TeO3 (R-3c) | diffusion Monte Carlo on cohesion (with LDA's fixed nodes) | DMC atomization energy per atom 3.26 eV/atom
monoclinic KBBr3 (P2_1/c, monoclinic) | diffusion Monte Carlo on cohesion (with LDA's fixed nodes) | DMC atomization energy per atom 3.38 eV/atom
monoclinic C2H7B7P2ICl (P2_1/c, monoclinic) | diffusion Monte Carlo on cohesion (with LDA's fixed nodes) | DMC atomization energy per atom 4.29 eV/atom
cubic BP | diffusion Monte Carlo on cohesion (with LDA's fixed nodes) | DMC atomization energy per atom 5.20 eV/atom; vs observed: cohesive energy 5.14 eV per atom (with the zero-point energy taken out)
monoclinic NaSbS2 (C2/c) | diffusion Monte Carlo on cohesion (with LDA's fixed nodes) | DMC atomization energy per atom 3.21 eV/atom
Li2BeSiO4 (C2221) | diffusion Monte Carlo on cohesion (with LDA's fixed nodes) | DMC atomization energy per atom 5.68 eV/atom
rhombohedral InF3 (R-3c, rhombohedral) | diffusion Monte Carlo on cohesion (with LDA's fixed nodes) | DMC atomization energy per atom 4.17 eV/atom; vs observed: cohesive energy 4.31 eV per atom (heats of formation)
Ba3(PSe4)(PO4) (P-1) | diffusion Monte Carlo on cohesion (with LDA's fixed nodes) | DMC atomization energy per atom 4.74 eV/atom
tetragonal NaI3O8 (P-4, tetragonal) | diffusion Monte Carlo on cohesion (with LDA's fixed nodes) | DMC atomization energy per atom 2.66 eV/atom
BaSi(PO4)2 (C2/m) | diffusion Monte Carlo on cohesion (with LDA's fixed nodes) | DMC atomization energy per atom 5.89 eV/atom
hexagonal SrCaP2 (P-62m, hexagonal) | diffusion Monte Carlo on cohesion (with LDA's fixed nodes) | DMC atomization energy per atom 3.72 eV/atom
Mg3Se2S (Cc) | diffusion Monte Carlo on cohesion (with LDA's fixed nodes) | DMC atomization energy per atom 3.69 eV/atom
low-pressure Mg3BN3 | diffusion Monte Carlo on cohesion (with LDA's fixed nodes) | DMC atomization energy per atom 4.65 eV/atom
tetragonal CaSiP2 (I-42d, tetragonal) | diffusion Monte Carlo on cohesion (with LDA's fixed nodes) | DMC atomization energy per atom 4.10 eV/atom
SbSeBr (Pnma) | diffusion Monte Carlo on cohesion (with LDA's fixed nodes) | DMC atomization energy per atom 2.672 eV/atom
body-centered cubic SeF6 | diffusion Monte Carlo on cohesion (with LDA's fixed nodes) | DMC atomization energy per atom 2.81 eV/atom